DFT results

[HISS] monoclinic SnLiBr₃ (P2₁/m): calculated direct band gap = 3.794 eV
[DFT-r2SCAN] NaAg4Cl5 (I4/mmm): calculated direct band gap = 2.921 eV
[DFT-HSE06] anti-K2NiF4-type K₄OBr₂, (100) facet, thickness t = 7.7 Å: calculated direct band gap = 1.905 eV
[HISS] tetragonal Zn₅S₂SeTe₂ (I4̄m2), (100) facet, thickness t = 4.0 Å: calculated direct band gap = 2.974 eV
[HISS] orthorhombic GaKH₂ (Cmcm): calculated direct band gap = 2.060 eV
[HISS] Si, (311) facet, 13.1 Å thick hydrogen-passivated film: calculated direct band gap = 2.273 eV [measured: bulk Si (Fd-3m): smallest direct gap = 3.4 eV (298 K, at Γ)]
[DFT-HSE06] CaZrO3 (Cmcm): calculated direct band gap = 4.810 eV
[HISS] monoclinic PtSn₄S₈Se₂ (Cm), free-standing 2D crystal, 1 ML: calculated direct band gap = 2.359 eV
[HISS] monoclinic GaIn₅TeSe₅ (Cm), free-standing 2D crystal, 2 layers thick: calculated direct band gap = 2.062 eV
[HISS] rhombohedral Y₂MgGeO₆ (R3̄), (112̄0) facet, thickness t = 8.1 Å: calculated direct band gap = 5.834 eV
[GW (G0W0@r²SCAN)] MgTe (R-3m): calculated direct band gap = 3.605 eV [measured: MgTe (F-43m): band gap = 3.6 eV]
[DFT-HSE06] monoclinic GaInTe₃ (Cc), (010) facet, thickness t = 12.8 Å: calculated direct band gap = 1.637 eV
[DFT-HSE06] tetragonal BiSrCs (P4/nmm), (101) facet, thickness t = 9.6 Å: calculated direct band gap = 1.251 eV
[DFT-PBEsol] LaAlWO6 (P312), (11-20) surface, 5.1 Å film: calculated direct band gap = 2.954 eV
[DFT-PBEsol] tetragonal ZnAs₂ (P4₃2₁2): calculated direct band gap = 0.974 eV [measured: ZnAs2 (P21/c): band gap = 0.92 eV]
[DFT-HSE06] CuSrAs, (112̄0) slab, ≈8-Å-thick layer with the outermost As substituted by P, indices in the ordered crystal's lattice basis: calculated direct band gap = 0.946 eV
[DFT-PBEsol] rhombohedral Ba₂SeTe (R3̄m), (112̄0) facet, thickness t = 4.8 Å: calculated direct band gap = 2.503 eV
[DFT-HSE06] tetragonal GaIn₄AsSb₄ (I4̄m2), (100) facet, thickness t = 4.5 Å: calculated direct band gap = 1.400 eV
[DFT-PBEsol] monoclinic InHBr (C2/m): calculated direct band gap = 1.953 eV
[LDA (VWN)] orthorhombic Ge₂SSe (Pmc2₁): calculated direct band gap = 1.041 eV [measured: Ge2SSe (alloy, Pnma): smallest direct gap = 1.38 eV (polarised absorption and photoreflectance)]
[DFT-HSE06] ZnCd₄S₅, (010) slab, ≈10-Å-thick layer, film plane {110} in the underlying cubic frame, outermost S exchanged for Te: calculated direct band gap = 1.671 eV
[HISS+SOC] tetragonal TaZrScO₆ (P4₂nm), (100) facet, thickness t = 9.6 Å: calculated direct band gap = 6.029 eV
[evGW0@r²SCAN] monoclinic Rb₂Te₅ (C2/m), (001) facet, thickness t = 5.1 Å: calculated direct band gap = 2.423 eV
[DFT-HSE06] MgNiO3 (R-3), (0001) surface, 4.5 Å film: calculated direct band gap = 3.363 eV
[DFT (LDA)] CdHg4SeTe4 (Imm2), (100) surface, 9.1 Å film: calculated direct band gap = 0.656 eV
[DFT-HSE06] monoclinic SnAg₂Sc₂S₆ (C2/m), (010) facet, thickness t = 11.2 Å: calculated direct band gap = 1.994 eV
[HISS] monoclinic InSbS₃ (C2/m), free-standing 2D crystal, 2 layers thick: calculated direct band gap = 2.348 eV, directional harmonic mean hole mass ⟨1/mh*⟩⁻¹ = 0.714 m_0
[r²SCAN+D3(BJ)-ATM] orthorhombic Cs₂Sb (Pnma), (110) facet, thickness t = 8.8 Å (remark: doubtful: the gap is so narrow that the bands may be crossed or inverted): calculated direct band gap = 0.076 eV
[HISS] monoclinic Pb₃SeTe₂ (C2/c), (010) facet, thickness t = 13.4 Å: calculated direct band gap = 1.571 eV
[DFT-r2SCAN] SrLaAuGe (F-43m), (110) surface, 5.3 Å film: calculated direct band gap = 0.789 eV
[HISS] SrHN (Cmcm), (001) surface, 8.1 Å film: calculated direct band gap = 2.677 eV
[HISS] rhombohedral Tl₂YNaCl₆ (R3̄), (112̄0) facet, thickness t = 3.8 Å: calculated direct band gap = 4.512 eV